DFT-PBEsol run on Ba4Sr3MgGe4 (No. 6) finished: volume per atom = 33 Å3/atom
rev-vdW-DF2 run on ZrPtSe2Te2 (P-3m1) finished: volume per atom = 25 Å3/atom
EAM (force field) run on TiAu3 (No. 59) finished: volume per atom = 18 Å3/atom
DFT (r2SCAN) run on TiFe2Si (No. 225) finished: volume per atom = 11 Å3/atom
PET-OMat-S (machine-learned potential) run on LaEu2Al6Ge6 (No. 162) finished: volume per atom = 23 Å3/atom
DFT (r2SCAN) run on Ca2W2N5 (No. 12) finished: volume per atom = 15 Å3/atom
MACE-MPA-0+D3(BJ) (machine-learned potential) run on SrZrTi2O7 (No. 5) finished: volume per atom = 15 Å3/atom
DFT (r2SCAN) run on CaF2-type CoSi2 finished: volume per atom = 12 Å3/atom [experiment: volume 12.87 Å³/atom (diffraction)]
MACE-MPA-0 (machine-learned potential) run on Hf3FeCo2 (No. 164) finished: volume per atom = 16 Å3/atom
BEEF-vdW run on Ag3Cd2F7 (No. 139), at 16 GPa finished: volume per atom = 14 Å3/atom
DFT-PBEsol run on Fe13Ni (No. 38), +0.75% biaxial strain in the (100) plane (remark: doubtful) finished: volume per atom = 10 Å3/atom
hybrid DFT (HSE06) run on wolframite-type MgWO4 (P2/c) finished: volume per atom = 11 Å3/atom [experiment: volume 11.00 Å³/atom (diffraction)]
DFT (r2SCAN) run on FeGeO3 (Cmcm) finished: volume per atom = 9 Å3/atom [experiment: FeGeO3 (C2/c): volume 11.36 Å³/atom (diffraction)]
DFT-PBEsol run on MnGe4S5 (No. 79), spins ferromagnetic finished: volume per atom = 19 Å3/atom
r²SCAN+D3(BJ) run on W2Re3S6Se4 (No. 8), at 4 GPa finished: volume per atom = 18 Å3/atom
MACE-MPA-0 (machine-learned potential) run on Ba3NiO4 (No. 167) finished: volume per atom = 19 Å3/atom
DFT (r2SCAN) run on Mo8Co (No. 139) finished: volume per atom = 15 Å3/atom
DFT-PBEsol run on hcp Li (No. 194) finished: volume per atom = 20 Å3/atom [experiment: volume 21.34 Å³/atom (78 K, diffraction)]
DFT-PBEsol run on AuSi2 (Pbca) finished: volume per atom = 17 Å3/atom
DFT-PBEsol run on Zr2Te (No. 63) finished: volume per atom = 22 Å3/atom
r²SCAN+D3(BJ) run on C6H16B2Cl4N2 (No. 2), +4.5% biaxial strain in the (001) plane finished: volume per atom = 10 Å3/atom
CHGNet 0.3.0 (machine-learned potential) run on SiSn (P-3m1) finished: volume per atom = 28 Å3/atom
PET-OMAD-S (machine-learned potential) run on Ta2Nb4As3Bi3 (No. 8) finished: volume per atom = 20 Å3/atom
MACE-MPA-0 (machine-learned potential) run on CoAuAgIn (F-43m) (remark: not the ground state) finished: volume per atom = 17 Å3/atom